Simulation summary

Formula & Symmetry & Case & Theory & Remark & Result & measured \\
\hline
MoLu$_{2}$N$_{2}$O$_{2}$ & No. 187 & - & SCAN & doubtful & spin polarisation near the Fermi level -41.14 % & - \\
NbCoBa$_{2}$O$_{6}$ & No. 123 & - & DFT-PBE & doubtful & spin polarisation near the Fermi level -57.16 % & - \\
CrNiS$_{2}$Br$_{2}$ & - & atomically thin sheet & DFT-r2SCAN & doubtful & spin polarisation near the Fermi level 62.88 % & - \\
lanthanum vanadite & No. 221 & - & DFT-PBEsol & doubtful & spin polarisation near the Fermi level 22.65 %; largest spin moment on one atom 0.383 μB & LaVO3 (Pnma): ordered moment 1.3 μB (for V, roughly, by neutron scattering) \\
chromium(III) telluride & No. 163 & +1% (0001) biaxial strain & DFT-PBEsol & - & spin polarisation near the Fermi level 56.65 %; largest spin moment on one atom 3.067 μB; energy relative to the unstrained cell 1.312 meV/atom; mean in-plane stress, positive in tension 0.900 GPa & Cr2Te3 (P-31c): ordered moment 2.78 μB (for Cr, the largest of three Cr sites, by neutron scattering, on a single crystal) \\
TiVCSn & No. 156 & lattice parameters set to GeVCSn values & DFT-PBEsol & doubtful & spin polarisation near the Fermi level -7.44 %; largest spin moment on one atom 1.055 μB & - \\
GaMo$_{4}$Se$_{8}$ & No. 216 & +0.8% (001) biaxial strain & DFT-PBE & doubtful: the smearing may have much effect on the result & spin polarisation near the Fermi level -29.92 %; largest spin moment on one atom 0.237 μB & - \\
MnPtAl4 & I422 & on the lattice of MnCuAl4 & DFT-PBE & doubtful & spin polarisation near the Fermi level 13.36 % & - \\
Fe4Co & I4/mmm & - & DFT-PBEsol & - & spin polarisation near the Fermi level 22.41 %; largest spin moment on one atom 2.549 μB & - \\
Ga$_{2}$Pt$_{4}$MnRe & No. 166 & - & DFT-PBEsol & - & spin polarisation near the Fermi level -8.16 %; largest spin moment on one atom 3.622 μB & - \\
Pb$_{2}$TiBeSr & No. 129 & -0.75% (001) biaxial strain & DFT-PBE & - & spin polarisation near the Fermi level -10.86 %; energy relative to the unstrained cell -0.058 meV/atom & - \\
ordered FeSe$_{0.75}$Te$_{0.25}$ & No. 25 & (001) in-plane biaxial strain of +2%, no out-of-plane cell relaxation & DFT-PBEsol & doubtful & spin polarisation near the Fermi level -38.02 %; energy relative to the unstrained cell 6.885 meV/atom & - \\